With HSE06@PBE, we obtain for MgZnO2 [P4/mmm] (-3% uniaxial strain along [110]) a calculated Eg^dir of 4.604 eV. In the lab, MgZnO2 (alloy, P63mc) shows a band gap of 4.5 eV (film). Calculations on ScGaO3 [Pnma] with DFT-r2SCAN yield a calculated Eg^dir of 4.770 eV. With revPBE, we obtain for rock-salt lead(II) telluride a calculated Eg^dir of 0.987 eV. Experiment gives PbTe (Fm-3m) a smallest direct gap of 0.32 eV (rocksalt, 300 K). With PBEsol+D3(BJ), we obtain for phosphorus triiodide [#148] (-1.5% [11̄00] uniaxial strain) a calculated Eg^dir of 2.117 eV. Calculations on a sheet of Ga2SeS with DFT-PBEsol yield a calculated Eg^dir of 2.500 eV. With DFT (LDA), we obtain for Ge₃Si₃N₈ [#5] a calculated Eg^dir of 2.700 eV. With HSE06+D3(BJ), we obtain for 15R-silicon carbide a calculated Eg^dir of 4.312 eV. As measured, SiC (3C, F-43m) has a smallest direct gap of 5.8 eV (X5v-X1c critical point transition, assigned with band calculation, reflectivity). With PBEsol0, we obtain for an isolated sheet of tin(IV) sulfide (+2% uniaxial strain along the shortest lattice vector) a calculated Eg^dir of 3.361 eV. With PBEsol0, we obtain for TiO2 [P3121] (on the lattice of SnO2) a calculated Eg^dir of 6.092 eV. Experimentally, unstrained TiO2 (anatase, I41/amd) has a smallest direct gap of 3.98 eV (experiment quoted from earlier work). With DFT-r2SCAN, we obtain for Cs₂InScBr₆ [#225] a calculated Eg^dir of 2.441 eV. Calculations on an isolated sheet of tungsten disulphide with DFT-HSE06 yield a calculated Eg^dir of 2.416 eV. Calculations on Ba₃ZrTi₂O₉ [#25] (P = 5 GPa) with HSEsol yield a calculated Eg^dir of 3.901 eV. Calculations on CsPbCl2Br [P4/mmm] (+2.4% biaxial strain in the (100) plane) with PBE0 yield a calculated Eg^dir of 3.507 eV. Experiment gives unstrained CsPbCl2Br (alloy, Pnma) a band gap of 2.88 eV. Calculations on Cs₂CdPbBr₆ [#123] (+3% biaxial strain in (100), no Poisson relaxation) with DFT (LDA) yield a calculated Eg^dir of 1.720 eV. Calculations on Ge₂SeTe [#31] ([001]–[010] shear strain: +1.12%) with rev-vdW-DF2 (remark: doubtful: the cells may differ in a second way, such as a distortion that only some of them made, so their differences needn't come from the stated change) yield a calculated Eg^dir of 0.321 eV. With DFT-PBE, we obtain for Na5LiS6 [Amm2] a calculated Eg^dir of 1.609 eV.